First-principles data

We ran rev-vdW-DF2 on CdSn$_{2}$Se$_{2}$Te in C2 and found that its atomic volume is 28.7 A^3/atom.
We ran PBE on TiPtSi in F-43m (+1% uniaxial deformation along [001]) and found that its atomic volume is 17.1 A^3/atom.
We ran SevenNet-l3i5 (machine-learned potential) on Cu2ZnSnO4 in P-3m1 (at 8 GPa) and found that its atomic volume is 12.8 A^3/atom.
We ran CHGNet 0.3.0 (machine-learned potential) on Ti3Si in P42/n and found that its atomic volume is 16.3 A^3/atom.
We ran PBEsol on Hf2Nb2CrN5 in I4/mmm (+1.2% biaxial strain in the (001) plane) and found that its atomic volume is 10.7 A^3/atom.
When KCdSb in P4/nmm (-1% (001) biaxial strain) is calculated with PBEsol, the atomic volume is 30.8 A^3/atom.
We ran PET-OMAD-S (machine-learned potential) on In$_{6}$P$_{5}$As in Pm (+1% (001) biaxial strain) and found that its atomic volume is 26.2 A^3/atom.
We ran r2SCAN on Ta$_{2}$W$_{3}$VC$_{6}$ in Cm and found that its atomic volume is 10.6 A^3/atom.
When alpha-CdIn$_{2}$Se$_{4}$ is calculated with LDA, the atomic volume is 26.9 A^3/atom.
When WMo$_{3}$S$_{2}$Se$_{6}$ in Cm is calculated with r2SCAN+D3(BJ), the atomic volume is 19.9 A^3/atom.
When Pb$_{6}$OTe$_{5}$ in C2/m is calculated with SevenNet-0 (machine-learned potential), the atomic volume is 33.4 A^3/atom.
We ran EAM (force field) on Fe$_{3}$Ni$_{2}$ in Fmmm (+0.5% (001) biaxial strain) and found that its atomic volume is 11.3 A^3/atom.
When SrNbAsS$_{6}$ in P312 is calculated with SevenNet-0 (machine-learned potential), the atomic volume is 24.9 A^3/atom.
When Ga$_{3}$SbAs$_{2}$ in P3m1 is calculated with PBEsol, the atomic volume is 24.7 A^3/atom.
We ran r2SCAN on wurtzite InN and found that its atomic volume is 15.6 A^3/atom. In experiments on it, the volume is 15.39 Å³/atom (diffraction).
When TaRuO$_{4}$ in Pmmm is calculated with PET-OMat-S (machine-learned potential), the atomic volume is 11.4 A^3/atom.
When Zn$_{4}$STe$_{2}$Se in Pmm2 is calculated with LDA, the atomic volume is 23.2 A^3/atom.
We ran MACE-MPA-0 (machine-learned potential) on NaTiS$_{2}$ in R-3m and found that its atomic volume is 18.3 A^3/atom. In the lab, NaTiS2 (R-3m) shows a volume of 17.87 Å³/atom (diffraction).
We ran CHGNet 0.3.0 (machine-learned potential) on IrAl3 in C2/m and found that its atomic volume is 14.9 A^3/atom.
We ran PET-MAD-S 1.6 (machine-learned potential) on NbP in I41md (-3% biaxial strain in the (001) plane) and found that its atomic volume is 15.5 A^3/atom.
We ran PET-OMat-S+D3(BJ) (machine-learned potential) on Pd$_{3}$Nb$_{2}$Te$_{8}$ in Pbam and found that its atomic volume is 25.6 A^3/atom.
When ordered SnS$_{1.25}$Se$_{0.75}$ in Cm (+3% uniaxial deformation along [010]) is calculated with PBE+D3(BJ), the atomic volume is 23.9 A^3/atom.
When HgCd$_{3}$S$_{2}$Se$_{2}$ in P3m1 (-1% (0001) biaxial strain) is calculated with PBEsol, the atomic volume is 26.4 A^3/atom.
When cubic perovskite KSnI$_{3}$ in Pm-3m (under 4 GPa pressure) is calculated with PBEsol, the atomic volume is 39.4 A^3/atom.